First-principles data

PBEsol gives Mg2GeSiP4 (I-4) (on the lattice of Mg2SnSiP4) a lowest zone-centre optic mode frequency (negative when imaginary) of 116.8 cm⁻¹.
PBEsol gives BaSrCuGa (R3m) a lowest zone-centre optic mode frequency (negative when imaginary) of 60.18 cm⁻¹, a ρ$_{ph}$(300 K) in the ab plane of 73.76 μΩ-cm, a phonon-limited resistivity along the c axis at 300 K of 82.95 μΩ-cm, a λ$_{e}$-ph of 0.318 and an electronic mean free path ℓ at 300 K of 5.393 nm.
HISS predicts that 8H-ZnS (P6$_{3}$mc) (-2.4% biaxial strain in the (10-10) plane) has a lowest zone-centre optic mode frequency (negative when imaginary) of 33.70 cm⁻¹.
HSE06 gives AgBiF$_{4}$ (I4$_{1}$/amd) (+2.4% biaxial strain in the (001) plane, other dimensions held) a lowest zone-centre optic mode frequency (negative when imaginary) of -98.91 cm⁻¹.
r2SCAN predicts that 33R-SiC (R3m) (+3% biaxial strain in the (0001) plane) has a lowest zone-centre optic mode frequency (negative when imaginary) of 85.63 cm⁻¹, an average high-frequency dielectric constant of 6.770, a directionally averaged long-wavelength refractive index of 2.602 and a n$_{e}$ − n$_{o}$ of -0.014. When unstrained SiC (phase not stated) is measured, the electronic permittivity is 6.7 (approximate), the refractive index is 2.68 (average index) and the size of the birefringence is 0.043 (visible).
PBEsol gives KSnH (P2$_{1}$/m) a lowest zone-centre optic mode frequency (negative when imaginary) of 72.30 cm⁻¹.
r2SCAN predicts that MAX-phase V$_{2}$GaC (-1.5% biaxial strain in the (0001) plane) has a lowest zone-centre optic mode frequency (negative when imaginary) of 99.19 cm⁻¹.
rVV10 predicts that BiSBr (P3m1) has a lowest zone-centre optic mode frequency (negative when imaginary) of 72.50 cm⁻¹.
PBEsol predicts that Si (Ia-3) has a lowest zone-centre optic mode frequency (negative when imaginary) of 149.4 cm⁻¹.
r2SCAN predicts that ZnAl$_{2}$O$_{4}$ spinel (-1% biaxial strain in the (110) plane) has a lowest zone-centre optic mode frequency (negative when imaginary) of 194.3 cm⁻¹, an average high-frequency dielectric constant of 3.212 and a directionally averaged long-wavelength refractive index of 1.792. As measured, unstrained ZnAl2O4 (Fd-3m) has a refractive index of 1.775 (powder, at 589 nm, grain immersion in white light).
PET-MAD-S 1.6+D3(BJ) (machine-learned potential) predicts that Sb$_{2}$S$_{2}$Se (R-3m) has a lowest zone-centre optic mode frequency (negative when imaginary) of 56.16 cm⁻¹.
MACE-MPA-0 (machine-learned potential) predicts that BeCu$_{2}$SnTe$_{4}$ (I-4) (-2.4% uniaxial strain along [100], other dimensions held) has a lowest zone-centre optic mode frequency (negative when imaginary) of 57.93 cm⁻¹.
r2SCAN predicts that Zr$_{2}$CoNi (P2$_{1}$/m) (-0.5% biaxial strain in the (001) plane) has a lowest zone-centre optic mode frequency (negative when imaginary) of 91.95 cm⁻¹.
r2SCAN predicts that CsKAgSb (P2$_{1}$/m) (-2.4% biaxial strain in the (001) plane) has a lowest zone-centre optic mode frequency (negative when imaginary) of 39.82 cm⁻¹.
PET-OMAD-S+D3(BJ) (machine-learned potential) gives β-V2O5 (P21/m) (+2.4% biaxial strain in the (001) plane, other dimensions held) a lowest zone-centre optic mode frequency (negative when imaginary) of 57.26 cm⁻¹.
HSE06 gives ScTaO$_{4}$ (C2/m) a lowest zone-centre optic mode frequency (negative when imaginary) of 73.11 cm⁻¹.